Computed values

ZnAl₂O₄ spinel by SevenNet-0 (machine-learned potential) -> atomic volume 10 Å³/atom [experiment: volume = 9.46 Å³/atom (diffraction)]
TiCrO₄ [Cmmm] by PBE -> atomic volume 10 Å³/atom
KNi2Se2 [I4/mmm] by PBEsol -> atomic volume 19 Å³/atom [experiment: volume = 20.49 Å³/atom (diffraction)]
ScGa3O6 [Cm] by PBEsol -> atomic volume 11 Å³/atom
Al₂CTe [R3m] by MACE-MPA-0+D3(BJ) (machine-learned potential) -> atomic volume 18 Å³/atom
YSc₂In₂N₅ [I4mm] by PBE -> atomic volume 13 Å³/atom
CoPd3Ag5Sn3 [P3m1] by PBEsol -> atomic volume 17 Å³/atom
orthorhombic NiGe [Pnma] by LDA -> atomic volume 13 Å³/atom [experiment: volume = 13.40 Å³/atom (diffraction)]
CdBiO₂Br [P2₁/m] by MACE-MPA-0+D3(BJ) (machine-learned potential) -> atomic volume 20 Å³/atom
AlTaCSi [R3m] by r2SCAN -> atomic volume 13 Å³/atom
Na3WMo2O6 [C2/m] by PBE -> atomic volume 11 Å³/atom
InGaZnO4 [Imma] by PBE -> atomic volume 12 Å³/atom
TaFe₃ [Fm3̄m] by EAM (force field) -> atomic volume 12 Å³/atom
rock-salt YN by PET-MAD-S 1.6 (machine-learned potential) -> atomic volume 15 Å³/atom [experiment: volume = 14.50 Å³/atom (diffraction)]
AlInN₂ [P2/m] by r2SCAN -> atomic volume 11 Å³/atom
Al₂GaPAs₂ [P1] by PBEsol -> atomic volume 22 Å³/atom
B2 CsH by PET-MAD-S 1.6 (machine-learned potential) -> atomic volume 28 Å³/atom [experiment: CsH (Fm-3m): volume = 32.40 Å³/atom (diffraction)]
A15 Nb₃Ga by PBEsol -> atomic volume 17 Å³/atom [experiment: volume = 17.21 Å³/atom (diffraction)]
BAl3Sb2As2 [Amm2] by PBEsol -> atomic volume 23 Å³/atom
In₅GaAs₃P₃ [Pm] by MACE-MPA-0+D3(BJ) (machine-learned potential) -> atomic volume 26 Å³/atom
ZnAl₂ [Immm] by PBEsol -> atomic volume 16 Å³/atom
AgBiPI [R3m] by MACE-MPA-0 (machine-learned potential) -> atomic volume 28 Å³/atom
K₃SbS₄ [I4̄3m] by SevenNet-l3i5 (machine-learned potential) -> atomic volume 31 Å³/atom [experiment: K3SbS4 (Cmc21): volume = 29.12 Å³/atom (diffraction)]
K₄SbP₂ [Cmcm] by PET-MAD-S 1.6 (machine-learned potential) -> atomic volume 33 Å³/atom
CoCu [P6̄m2] by PBEsol -> atomic volume 11 Å³/atom
HfTiO₄ [C2/m] by PBE -> atomic volume 13 Å³/atom
LaY4N5 [R-3m] by PET-OMAD-S (machine-learned potential) -> atomic volume 15 Å³/atom
CsCl-type AgZn by PET-OMat-S (machine-learned potential) -> atomic volume 16 Å³/atom [experiment: volume = 15.72 Å³/atom (diffraction)]
InAlAsSb [Pmm2] by PBE+D3(BJ) -> atomic volume 29 Å³/atom
LiCa₂Ag₃ [P3̄m1] by r2SCAN -> atomic volume 23 Å³/atom
BeZnO₂ [P3m1] by MACE-MPA-0 (machine-learned potential) -> atomic volume 10 Å³/atom
MnAuZn2 [P4/mmm] by PET-OMat-S (machine-learned potential) -> atomic volume 15 Å³/atom